Simulation summary

Calculations on orthorhombic CdSnMgO$_3$ in Pmm2 (at 12 GPa) with PBEsol yield a calculated bandgap energy of 0.00 eV.
With HSE06@PBE, we obtain for ordered Ba0.5Sr0.5HfO3 in P4/mmm a calculated bandgap energy of 5.43 eV.
With TPSS, we obtain for NbB2 in P6/mmm (on the lattice of ZrB2) a calculated bandgap energy of 0.00 eV. In experiments on unstrained NbB2 (P6/mmm), the band gap is 0 eV (a metal, no gap).
With PBE, we obtain for CsO3Cl in R3m (+1.5% biaxial strain in the (11-20) plane) a calculated bandgap energy of 5.39 eV.
Calculations on tetragonal K$_2$TaSbO$_6$ in P4/mmm (at 10 GPa) with HSE06@PBE yield a calculated bandgap energy of 2.77 eV.
Calculations on monoclinic Si$_2$GeO$_6$ in C2 with HSE06 yield a calculated bandgap energy of 6.71 eV.
With PBE, we obtain for trigonal Hg$_6$S$_2$Se$_3$Te in P3m1 a calculated bandgap energy of 0.00 eV.
With PBE, we obtain for orthorhombic Sb$_3$AlAs$_4$ in Pmm2 a calculated bandgap energy of 0.00 eV.
With HSE06, we obtain for PbTiO4 in Cmmm a calculated bandgap energy of 2.43 eV.
With r2SCAN+rVV10, we obtain for monoclinic SnMoTe$_4$ in P2/m a calculated bandgap energy of 0.00 eV.
With LDA, we obtain for monoclinic InGaSbAs in Cm a calculated bandgap energy of 0.00 eV.
With GW (G₀W₀@PBE), we obtain for 2H-WSSe in P63mc (+1% biaxial strain in the (0001) plane) a calculated bandgap energy of 1.13 eV. When WSSe (P3m1) is measured, the optical gap is 1.9 eV (film, 1 layer, 0 K, photoluminescence).